When monoclinic C10H20O2 (P21, monoclinic) is calculated with r2SCAN+rVV10, the volume is 7.5 Å³ per atom.

We ran r2SCAN meta-GGA on ferroelectric tin hypothiodiphosphate and found that its hole density of states mass is 3.8 m_e, its effective density of valence states at 300 K is 1.8e+20 per cm³ and its distance to the next valence band is 0.00 eV.

When monoclinic C3H14F2N2O13S2U2 (P21, monoclinic) is calculated with r2SCAN+rVV10, the volume is 10.2 Å³ per atom. In experiments on it, the volume is 10.41 Å³/atom (150 K, diffraction).

When monoclinic F4MgMn (P21/c, monoclinic) is calculated with r2SCAN+U shifted to the HSE06 gap, the refractive index at long wavelengths is 1.44, the electronic permittivity is 2.08, the refractive index at 589 nm is 1.45, the birefringence at long wavelengths is 0.020, the birefringence at 589 nm is 0.021 and the Abbe number is 88. In the lab, F4MgMn (phase not stated) shows a refractive index of 1.452 (at 589 nm, greatest principal value).

When tetragonal In8La2Ru (P4/mmm, tetragonal) is calculated with r2SCAN meta-GGA, the permittivity at 633 nm (ε1) is -8.4 and the permittivity at 633 nm (ε2) is 23.

When Cs3Rb2NpF9 (P-3m1) is calculated with HSE06 hybrid DFT, the calculated least direct gap is 4.20 eV.

We ran HSE06 hybrid DFT on monoclinic K3O6PmSm2 (C2/m, monoclinic) (remark: 4f levels left out) and found that its calculated least direct gap is 5.36 eV.

When Ca3MgAu2 (Immm) is calculated with r2SCAN meta-GGA, the elastic constant (C11) is 54.1 GPa, the elastic constant (C12) is 38.6 GPa, the elastic constant (C13) is 35.4 GPa, the elastic constant (C22) is 56.3 GPa, the elastic constant (C23) is 29.9 GPa and the elastic constant (C33) is 73.3 GPa.